Calculations on ordered W0.5Mo0.5S2 [P-6m2] with r²SCAN+rVV10 yield a cell volume per atom of 18 Å^3/atom.
With GGA-PBEsol, we obtain for Al5Mo [P6_322] a cell volume per atom of 15 Å^3/atom. Measurements on it find a volume of 15.43 Å³/atom (diffraction).
Calculations on Li2O3Sn [Cmmm] (+1.2% uniaxial strain along [100]) with r²SCAN yield a cell volume per atom of 10 Å^3/atom.
Calculations on CFe2NiZn [P4/mmm] with r²SCAN yield a cell volume per atom of 11 Å^3/atom.
Calculations on SnSi3 [C2/m] with GFN1-xTB (tight binding) yield a cell volume per atom of 24 Å^3/atom.
With r²SCAN+rVV10, we obtain for ScAl3N4 [P3m1] a cell volume per atom of 11 Å^3/atom.
Calculations on ordered PbSe0.6Te0.4 [Immm] with r²SCAN yield a cell volume per atom of 32 Å^3/atom.
Calculations on MnSe2Zn [R-3m] with optPBE-vdW (remark: not the ground state) yield a cell volume per atom of 20 Å^3/atom.